formula	space group	method	result	experiment
Ag2FeCrO4	P-3m1	r2SCAN+U	average QTAIM atomic volume of Ag 18.1 Å³; average QTAIM atomic volume of Fe 7.5 Å³; average QTAIM atomic volume of Cr 7.8 Å³; average QTAIM atomic volume of O 11.6 Å³	-
NaNiUSe3	Cmcm	r²SCAN	electric field gradient (EFG) V_zz at sodium nuclei -0.20 ×10²¹ V/m²; (V_xx − V_yy)/V_zz at the Na site 0.41; Na quadrupolar coupling constant C_Q (absolute value) 0.503 MHz; highest zero-field quadrupole resonance frequency of the Na nuclei 0.258 MHz; electric field gradient (EFG) V_zz at nickel nuclei -4.75 ×10²¹ V/m²; (V_xx − V_yy)/V_zz at the Ni site 0.98	-
BiNpO4	P4/mmm	HSE	computed minimum direct band gap 1.15 eV	-
NaCa3(CO3)4	R32	r²SCAN	computed band gap E_g 0.00 eV	-
Y2Ru2Zn3	C2/m	r²SCAN	real permittivity ε′ at 633 nm 0.18; optical dielectric constant (imaginary part, 633 nm) 20	-
K2SrNp2O7	I4/mmm	HSE	computed band gap E_g 2.40 eV	-
YPd14Sb	P4/mmm	r²SCAN	orbital-resolved DOS at E_F for Y 4d (eV⁻¹ per Y atom) 0.20; orbital-resolved DOS at E_F for Pd 4d (eV⁻¹ per Pd atom) 0.98; orbital-resolved DOS at E_F for Sb 5s (eV⁻¹ per Sb atom) 0.11; orbital-resolved DOS at E_F for Sb 5p (eV⁻¹ per Sb atom) 0.40	-
La2Fe2Ga2C	C2/m	r²SCAN	plasma energy ħω_p 0.67 eV; v_F,rms 1.26 ×10⁵ m/s; product of resistivity and mean free path 156 ×10⁻¹⁶ Ω m²; min. plasma freq. 0.46 eV; maximum plasma frequency 0.76 eV; resistivity × MFP along the best axis 120 ×10⁻¹⁶ Ω m²	-
Zr(Se2O5)(SeO4)	Cc	r²SCAN	electric field gradient (EFG) V_zz at zirconium nuclei 4.02 ×10²¹ V/m²; (V_xx − V_yy)/V_zz at the Zr site 0.72; Zr quadrupolar coupling constant C_Q (absolute value) 17.1 MHz; highest zero-field quadrupole resonance frequency of the Zr nuclei 4.74 MHz	-
Li3MgHg2	P-3m1	r²SCAN	heat of formation -0.33 eV/atom	-
Hf2ZrGeO8	I-42m	r²SCAN	E_above_hull 11 meV atom⁻¹; atomization energy per atom 7.04 eV/atom; density 8.26 g/cm^3; formation energy with SOC -3.287 eV/atom	-
Li2LaAcF8	I-4	HSE	computed minimum direct band gap 9.55 eV; computed E_gap with SO coupling 9.40 eV; computed smallest same-k valence-to-conduction gap with SOC 9.40 eV	-
Tl2CdMnF6	Fm-3m	r2SCAN+U	Mn spin moment magnitude (with SOC) 4.24 μ_B	-
PrSiAs3	Pna21	r²SCAN	closest Si–As contact distance 2.31 angstrom; distance between nearest arsenic atoms 2.53 angstrom; closest Pr–As contact distance 3.06 angstrom	-
orthorhombic LiCuVO4	-	r2SCAN+U	net magnetization 0.00 μB/atom	saturation moment per atom 0.1643 μB (single crystal, in a saturating field, along c, 1.3 K, pulsed-field magnetisation)
BaMg8Al4	I4/mmm	r²SCAN	Im ε_inter at ħω = 3 eV 7.8; Im ε_inter at ħω = 5 eV 1.9	-
Cr6Rh5Pt	Immm	r²SCAN	mean Bader charge on chromium atoms 0.84 e; mean Bader charge on rhodium atoms -0.77 e; mean Bader charge on platinum atoms -1.15 e	-
C2H5N3NaO4PS	P-1	r2SCAN with spin–orbit coupling	r2SCAN gap with SOC 4.04 eV	-
Gd2Pt	Pnma	r²SCAN	C44 25.9 GPa; C55 11.1 GPa; C66 29.2 GPa	-
Fe4OF7	P21	HSE	computed minimum direct band gap 1.72 eV	-
MnH2I2	C2/m	r2SCAN+U+rVV10	Mn spin moment magnitude (with SOC) 4.63 μ_B; net spin moment with SOC 5.00 μB per formula unit	-
SnGe4Se5	C2/m	r²SCAN	DOS at E_F with SOC 0.002 per eV per atom	-
Sn3(BF4)F5	P21/c	r2SCAN+rVV10	F 2p orbital occupancy per atom 5.6; occupied F 2p band centre relative to the VBM -4.21 eV	-
TlIn2PuCl6	P21/c	r2SCAN+U	electric field gradient (EFG) V_zz at thallium nuclei 5.67 ×10²¹ V/m²; (V_xx − V_yy)/V_zz at the Tl site 0.91; electric field gradient (EFG) V_zz at indium nuclei -1.23 ×10²¹ V/m²; (V_xx − V_yy)/V_zz at the In site 0.52; In quadrupolar coupling constant C_Q (absolute value) 23.0 MHz; highest zero-field quadrupole resonance frequency of the In nuclei 3.75 MHz	-